DFT results

GeMg2N4Si [Pc, no. 7]
functional: MACE-MPA-0 (machine-learned potential)
E_form: -0.95 eV/atom

Be2CCaS [P3m1, no. 156]
functional: GGA-PBE
E_form: -0.54 eV/atom

SrPbHfTiO6 [I-4]
functional: GGA-PBEsol
E_form: -2.90 eV/atom

BiGeSbTe4 [R3m, no. 160]
functional: vdW-DF-C09
remark: doubtful: it includes the strain energy of another functional's geometry
E_form: -0.16 eV/atom

Pt2SSe3 [P2/m], sheet, 1 layer
functional: r²SCAN+D3(BJ)
E_form: -0.36 eV/atom

YCl3 [P63/m]
functional: PET-OMat-S+D3(BJ) (machine-learned potential)
E_form: -2.60 eV/atom
expt.: YCl3 (C2/m): formation enthalpy = -1006 kJ/mol (298 K, solution calorimetry in 4 N HX)

C40 tantalum disilicide [P6222, no. 180]
functional: SevenNet-l3i5 (machine-learned potential)
E_form: -0.48 eV/atom
expt.: formation enthalpy = -0.402 eV/atom (298 K)

NiAs-type nickel(II) telluride
functional: LDA
remark: doubtful: it includes the strain energy of another functional's geometry
E_form: -0.24 eV/atom
expt.: formation enthalpy = -8.52 kcal/mol (NiAs type, 298 K)

Ge2SeSnTe2 [P3m1, no. 156]
functional: GGA-PBEsol
E_form: -0.21 eV/atom

BRe2SiY [Cmcm, no. 63]
functional: GGA-PBE
E_form: -0.44 eV/atom

spinel zinc rhodium oxide
functional: r²SCAN
remark: doubtful
E_form: -1.18 eV/atom

Al4AsO16P3 [I-4, no. 82]
functional: MACE-MPA-0+D3(BJ) (machine-learned potential)
E_form: -2.65 eV/atom

LaSb2 [Cmce]
functional: WC
remark: doubtful: it includes the strain energy of another functional's geometry
E_form: -0.87 eV/atom
expt.: formation enthalpy = -276 kJ/mol (300 K, direct-reaction isoperibol calorimetry)

rock-salt hafnium carbide
functional: PET-OMAD-S (machine-learned potential)
E_form: -1.01 eV/atom
expt.: formation enthalpy = -225.9 kJ/mol (cubic, 298 K)

ordered In0.2Ga0.8Sb [R3m, no. 160]
functional: RPBE
remark: doubtful: it includes the strain energy of another functional's geometry
E_form: -0.14 eV/atom

KO3RbSn2 [R-3m, no. 166]
functional: GGA-PBE
remark: doubtful: it includes the strain energy of another functional's geometry
E_form: -1.40 eV/atom